Relaxed structures from a DFT study of Na on C's site in SiC (F-43m)

They can include metastable forms and reference structures, such as a clean host or a free molecule. Learned potentials proposed many of the starting structures, and made any amorphous part.

A periodic cell (C35NaSi36, charge +3), relaxed in r2SCAN with forces of up to 0.10 eV/Å left:
72
Lattice="0 -4.3567 8.7134 8.7134 0 4.3567 -4.3567 8.7134 0" pbc="T T T"
C -1.129 3.298 1.072
Si -0.163 2.229 2.22
Si -2.215 4.374 2.186
Si 0.05 6.484 2.196
Si 2.515 -0.441 2.632
C 1.084 3.236 3.222
C 1.045 -1.15 3.346
C -1.126 1.084 3.297
C 3.276 1.079 3.287
C -1.097 5.436 3.279
C 3.255 5.441 3.265
C 1.097 7.619 3.278
Si 4.191 8.676 4.324
Si -0.03 0.014 4.384
Si 4.42 0.002 4.406
Si 2.159 2.189 4.355
Si 6.505 2.201 4.352
Si -0.01 4.335 4.357
Si 4.336 4.36 4.36
Si -2.189 6.458 4.437
Si 2.175 6.511 4.358
C 1.058 1.126 5.424
C 3.252 3.264 5.44
C 1.102 5.422 5.425
C 3.266 -1.086 5.454
C 5.455 1.109 5.467
C -1.108 3.281 5.463
C -3.298 5.426 5.483
C 5.419 5.453 5.455
C 3.229 7.61 5.48
Si -0.031 -2.173 6.526
Si 2.168 0.092 6.469
Si -0.027 2.196 6.548
Si 4.354 2.201 6.535
Si 2.177 4.348 6.541
Si 0.066 6.536 6.492
Si 4.331 6.514 6.544
Si 6.522 0.01 6.552
Si -2.205 4.36 6.552
C 5.44 -1.08 7.628
C 1.047 -1.017 7.562
C -1.115 1.108 7.637
C 3.26 1.108 7.62
C 1.071 3.272 7.63
C 5.433 3.277 7.633
C 3.25 5.444 7.633
C -1.083 5.464 7.612
C -3.282 3.309 7.682
Si 2.536 -1.71 8.255
Si 6.534 -2.171 8.717
Si -0.026 0.031 8.717
Si 4.403 0.069 8.713
Si -2.21 2.173 8.739
Si 2.17 2.193 8.718
Si 6.51 2.206 8.742
Si 0.027 4.368 8.725
Si 4.334 4.354 8.721
Na 1.927 -3.252 9.795
C 5.443 -3.261 9.801
C 3.277 -1.068 9.79
C 7.601 -1.077 9.813
C 1.094 1.079 9.791
C 5.439 1.122 9.836
C -1.082 3.252 9.826
C 3.255 3.27 9.815
Si 4.386 -2.178 10.884
Si 2.168 0.009 10.881
Si 6.518 0.013 10.908
Si 4.334 2.19 10.908
Si 2.165 4.359 10.883
C 7.58 -3.238 11.973
C 5.417 -1.08 11.982

A periodic cell (C35NaSi36, charge +4, atomic moments summing to 0.4 μB), relaxed in r2SCAN:
72
Lattice="0 -4.3567 8.7134 8.7134 0 4.3567 -4.3567 8.7134 0" pbc="T T T"
Na 1.198 1.098 1.123
C -1.102 3.291 1.072
Si -2.224 4.401 2.198
Si 0.044 6.495 2.188
Si -0.333 2.521 2.508
Si 2.545 -0.366 2.554
C 1.071 -1.101 3.296
C -1.094 1.086 3.29
C 3.288 1.113 3.284
C 1.112 3.282 3.279
C -1.086 5.446 3.281
C 3.269 5.434 3.264
C 1.101 7.62 3.272
Si 2.159 6.492 4.347
Si 0.008 0.016 4.392
Si 4.41 0.001 4.398
Si 2.182 2.188 4.384
Si 6.513 2.185 4.364
Si 4.356 4.347 4.356
Si -0.01 4.385 4.407
Si -2.169 6.502 4.411
C 1.084 1.115 5.447
C 3.27 3.272 5.448
C 5.434 5.455 5.443
C 3.28 -1.082 5.456
C 5.459 1.106 5.462
C -1.093 3.278 5.469
C -3.273 5.44 5.462
C 1.106 5.439 5.458
C 3.259 7.619 5.472
Si 0.005 -2.172 6.515
Si 6.53 0.023 6.538
Si 2.195 0.063 6.5
Si 4.36 2.199 6.539
Si -2.189 4.367 6.532
Si 4.36 6.518 6.541
Si 0.059 6.558 6.513
Si -0.002 2.192 6.557
Si 2.195 4.351 6.552
C 1.071 -1.062 7.608
C 5.469 -1.076 7.625
C -1.088 1.094 7.635
C 3.278 1.103 7.625
C -3.251 3.259 7.625
C 1.09 3.276 7.631
C 5.442 3.278 7.635
C -1.075 5.438 7.618
C 3.274 5.453 7.628
Si 2.528 -1.812 8.355
Si 6.556 -2.167 8.713
Si 0.006 0.034 8.719
Si 4.405 0.046 8.696
Si -2.181 2.156 8.724
Si 2.181 2.189 8.706
Si 0.029 4.367 8.718
Si 4.349 4.364 8.717
Si 6.5 2.212 8.765
C 5.452 -3.254 9.793
C 3.288 -1.077 9.816
C 7.632 -1.08 9.808
C 1.106 1.086 9.797
C 5.458 1.087 9.82
C -1.071 3.256 9.789
C 3.269 3.267 9.801
Si 2.15 4.349 10.85
Si 4.392 -2.178 10.888
Si 2.18 0.018 10.881
Si 6.549 -0.004 10.908
Si 4.339 2.145 10.86
C 7.612 -3.24 11.973
C 5.45 -1.089 11.983
Si 4.035 4.048 12.757
